Experimentally, BiSb3Te6 (alloy, R-3m) has a band gap of 0.17 eV (FTIR absorption edge). When BiSb3Te6 (space group Pm) is calculated with PBE0@PBE (remark: doubtful: the k-mesh, or the interpolation on it, may be too coarse), the theoretical E_g is 1.23 eV.
We ran r²SCAN+SOC on the (001) surface of HfAg (space group P4/nmm) (19.6 Å film) and found that its density of electronic states g(E) within roughly 0.2 eV on either side of the Fermi level is 0.738 states/eV per atom.
When Pb_Al in G-phase Al12Mn (on 1 of 24 sublattice sites) is calculated with LDA, the density of electronic states g(E) within roughly 0.4 eV on either side of the Fermi level is 0.327 states/eV per atom.
When Al substituting for Ge in Mg2Rh5B2Ge (space group P4/mbm) (1 in 4) is calculated with HISS, the density of electronic states g(E) within roughly 0.4 eV on either side of the Fermi level is 0.141 states/eV per atom.
We ran HSE06 on La2Ir3AgGa4 (space group P-4m2) and found that its density of electronic states g(E) within roughly 0.4 eV on either side of the Fermi level is 0.585 states/eV per atom.
In the lab, CuAlTe2 (I-42d) shows a band gap of 2.06 eV. When copper aluminum telluride (space group I-42d) is calculated with HISS, the theoretical widest band gap in the vicinity of the Fermi level is 2.658 eV and the theoretical occupied-unoccupied gap is 2.658 eV.
We ran HSE06 on the (100) face of YB (space group Cmcm) (film thickness 5.3 Å) and found that its density of electronic states g(E) within roughly 0.2 eV on either side of the Fermi level is 0.409 states/eV per atom.
When Bi2Pd4Hf3Sb2 (space group Fmm2) is calculated with HISS, the theoretical widest band gap in the vicinity of the Fermi level is 0.550 eV and the theoretical occupied-unoccupied gap is 0.550 eV.